DFT results

## lanthanum gallium tin oxide La₃Ga₅SnO₁₄ (P321)
DFT (r2SCAN) results
remark: has imaginary modes
electronic dielectric constant: 3.80
optical refractive index: 1.95
n_max − n_min: 0.014
below-bandgap Fresnel reflectance: 0.104
α_el: 35.3 Å³ per formula unit
highest polar longitudinal optical phonon frequency: 749 cm^-1

## Ge₂SiAs₃ (C2/m)
r2SCAN and r2SCAN+rVV10 results
electronic dielectric constant: 11.4
ionic dielectric constant ε_ion: 0.78
optical refractive index: 3.37
n_max − n_min: 0.390
below-bandgap Fresnel reflectance: 0.294
α_el: 26.0 Å³ per formula unit

## rubidium lead bromide Rb₄PbBr₆ (R3̄c)
r2SCAN and r2SCAN+rVV10 results
electronic dielectric constant: 2.99
ionic dielectric constant ε_ion: 4.20
optical refractive index: 1.73
n_max − n_min: 0.005
below-bandgap Fresnel reflectance: 0.072
α_el: 39.2 Å³ per formula unit

## Ba3YInS6 (R-3c)
hybrid DFT (HSE06) results
electronic dielectric constant: 5.23
optical refractive index: 2.29
n_max − n_min: 0.102
below-bandgap Fresnel reflectance: 0.153
α_el: 40.7 Å³ per formula unit

## rubidium thulium oxide RbTmO₂ (R3̄m)
DFT (r2SCAN) results
electronic dielectric constant: 3.44
ionic dielectric constant ε_ion: 10.4
optical refractive index: 1.85
n_max − n_min: 0.087
below-bandgap Fresnel reflectance: 0.090
α_el: 7.00 Å³ per formula unit

## CdUO4 (R-3m)
hybrid DFT (HSE06) results
electronic dielectric constant: 5.48
optical refractive index: 2.34
n_max − n_min: 0.079
below-bandgap Fresnel reflectance: 0.161
α_el: 10.8 Å³ per formula unit

## BaHI (P4/nmm)
r2SCAN and r2SCAN+rVV10 results
electronic dielectric constant: 4.23
ionic dielectric constant ε_ion: 4.87
optical refractive index: 2.06
n_max − n_min: 0.001
below-bandgap Fresnel reflectance: 0.120
α_el: 10.6 Å³ per formula unit

## Mg2V2O7 (P-1)
DFT (r2SCAN) results
electronic dielectric constant: 3.76
ionic dielectric constant ε_ion: 8.06
optical refractive index: 1.94
n_max − n_min: 0.155
below-bandgap Fresnel reflectance: 0.102
α_el: 15.2 Å³ per formula unit

## LaYCu2O4 (P-3m1)
DFT (r2SCAN) results
electronic dielectric constant: 4.63
ionic dielectric constant ε_ion: 7.12
optical refractive index: 2.15
n_max − n_min: 0.140
below-bandgap Fresnel reflectance: 0.133
α_el: 17.5 Å³ per formula unit

## potassium indium sulfide KIn₅S₈ (C2/m)
hybrid DFT (HSE06) results
electronic dielectric constant: 5.87
optical refractive index: 2.42
n_max − n_min: 0.113
below-bandgap Fresnel reflectance: 0.173
α_el: 49.6 Å³ per formula unit

## LiCrP₂O₇ (P2₁)
hybrid DFT (HSE06) results
electronic dielectric constant: 2.82
optical refractive index: 1.68
n_max − n_min: 0.050
below-bandgap Fresnel reflectance: 0.064
α_el: 11.3 Å³ per formula unit

## rubidium vanadium sulfide RbV₅S₈ (Cm)
r2SCAN+U and HSE06 results
electronic dielectric constant: 8.34
ionic dielectric constant ε_ion: 5.99
optical refractive index: 2.89
n_max − n_min: 0.346
below-bandgap Fresnel reflectance: 0.236
α_el: 45.4 Å³ per formula unit

## LaScO3 (R-3c)
hybrid DFT (HSE06) results
electronic dielectric constant: 4.35
optical refractive index: 2.08
n_max − n_min: 0.085
below-bandgap Fresnel reflectance: 0.124
α_el: 8.37 Å³ per formula unit
measured: LaScO3 (Pnma): refractive index 2.11 (film, ellipsometry at 400 nm)

## erbium silver tungsten oxide ErAgW₂O₈ (C2/m)
DFT (r2SCAN) results
electronic dielectric constant: 4.51
ionic dielectric constant ε_ion: 10.6
optical refractive index: 2.12
n_max − n_min: 0.120
below-bandgap Fresnel reflectance: 0.129
α_el: 19.3 Å³ per formula unit

## barium tantalum oxide Ba₂Ta₂O₇ (Cmcm)
hybrid DFT (HSE06) results
electronic dielectric constant: 4.08
optical refractive index: 2.02
n_max − n_min: 0.111
below-bandgap Fresnel reflectance: 0.114
α_el: 19.7 Å³ per formula unit

## vanadium sulfide VS₂ (Fmm2)
hybrid DFT (HSE06) results
electronic dielectric constant: 14.5
optical refractive index: 3.80
n_max − n_min: 1.935
below-bandgap Fresnel reflectance: 0.341
α_el: 10.5 Å³ per formula unit

## InGaVF6 (P312)
r2SCAN+U and HSE06 results
electronic dielectric constant: 2.46
ionic dielectric constant ε_ion: 8.40
optical refractive index: 1.57
n_max − n_min: 0.002
below-bandgap Fresnel reflectance: 0.049
α_el: 11.5 Å³ per formula unit

## Sc₂O₂S (P6₃/mmc)
DFT (r2SCAN) results
electronic dielectric constant: 5.81
ionic dielectric constant ε_ion: 10.9
optical refractive index: 2.41
n_max − n_min: 0.001
below-bandgap Fresnel reflectance: 0.171
α_el: 9.94 Å³ per formula unit

## barium lanthanum gold oxide Ba₂LaAuO₆ (Fm3̄m)
hybrid DFT (HSE06) results
electronic dielectric constant: 5.16
optical refractive index: 2.27
n_max − n_min: 0.000
below-bandgap Fresnel reflectance: 0.151
α_el: 22.1 Å³ per formula unit

## LaMgFeSnO₆ (Pc)
hybrid DFT (HSE06) results
electronic dielectric constant: 4.43
optical refractive index: 2.11
n_max − n_min: 0.019
below-bandgap Fresnel reflectance: 0.127
α_el: 15.1 Å³ per formula unit

## Ba₂ZnAsN (P2₁/m)
r2SCAN and r2SCAN+rVV10 results
electronic dielectric constant: 8.24
ionic dielectric constant ε_ion: 13.9
optical refractive index: 2.87
n_max − n_min: 0.585
below-bandgap Fresnel reflectance: 0.233
α_el: 21.7 Å³ per formula unit

## strontium copper arsenide SrCuAs (P6₃/mmc)
DFT (r2SCAN) results
electronic dielectric constant: 11.8
ionic dielectric constant ε_ion: 6.52
optical refractive index: 3.44
n_max − n_min: 0.744
below-bandgap Fresnel reflectance: 0.302
α_el: 12.5 Å³ per formula unit

## rubidium platinum chloride Rb₂PtCl₆ (Fm3̄m)
hybrid DFT (HSE06) results
electronic dielectric constant: 3.17
optical refractive index: 1.78
n_max − n_min: 0.000
below-bandgap Fresnel reflectance: 0.079
α_el: 23.8 Å³ per formula unit
measured: refractive index 1.817 (powder, at 589 nm, grain immersion in white light)

## cesium aluminum chloride CsAlCl₄ (Pnma)
r2SCAN and r2SCAN+rVV10 results
electronic dielectric constant: 2.47
optical refractive index: 1.57
n_max − n_min: 0.007
below-bandgap Fresnel reflectance: 0.049
α_el: 14.6 Å³ per formula unit
highest polar longitudinal optical phonon frequency: 537 cm^-1

## LaY₃(BO₃)₄ (R32)
hybrid DFT (HSE06) results
electronic dielectric constant: 3.04
optical refractive index: 1.74
n_max − n_min: 0.077
below-bandgap Fresnel reflectance: 0.074
α_el: 24.5 Å³ per formula unit

## spinel MgCr₂O₄
PBEsol+U results
electronic dielectric constant: 4.63
ionic dielectric constant ε_ion: 4.63
optical refractive index: 2.15
n_max − n_min: 0.000
below-bandgap Fresnel reflectance: 0.134
α_el: 9.48 Å³ per formula unit
measured: refractive index 2 (picrochromite, cubic, at 589 nm)

## Sc3TaO7 (C2221)
hybrid DFT (HSE06) results
electronic dielectric constant: 4.31
optical refractive index: 2.08
n_max − n_min: 0.065
below-bandgap Fresnel reflectance: 0.122
α_el: 16.1 Å³ per formula unit

## Ca4RuO6 (R-3c)
PBEsol+U results
electronic dielectric constant: 5.07
ionic dielectric constant ε_ion: 12.2
optical refractive index: 2.25
n_max − n_min: 0.029
below-bandgap Fresnel reflectance: 0.148
α_el: 18.9 Å³ per formula unit

## calcium titanium fluoride CaTiF₆ (Fm3̄m)
DFT (r2SCAN) results
remark: has imaginary modes
electronic dielectric constant: 2.05
ionic dielectric constant ε_ion: 3.84
optical refractive index: 1.43
n_max − n_min: 0.000
below-bandgap Fresnel reflectance: 0.032
α_el: 8.66 Å³ per formula unit

## cesium niobium fluoride Cs₂NbF₆ (C2/m)
PBEsol+U results
electronic dielectric constant: 2.41
ionic dielectric constant ε_ion: 6.25
optical refractive index: 1.55
n_max − n_min: 0.028
below-bandgap Fresnel reflectance: 0.047
α_el: 13.1 Å³ per formula unit

## Ag2BeGeSe4 (I-4)
hybrid DFT (HSE06) results
electronic dielectric constant: 7.18
optical refractive index: 2.68
n_max − n_min: 0.038
below-bandgap Fresnel reflectance: 0.208
α_el: 29.6 Å³ per formula unit

## barium iridium tantalum oxide Ba₂IrTaO₆ (Fm3̄m)
hybrid DFT (HSE06) results
electronic dielectric constant: 5.31
optical refractive index: 2.30
n_max − n_min: 0.000
below-bandgap Fresnel reflectance: 0.156
α_el: 18.8 Å³ per formula unit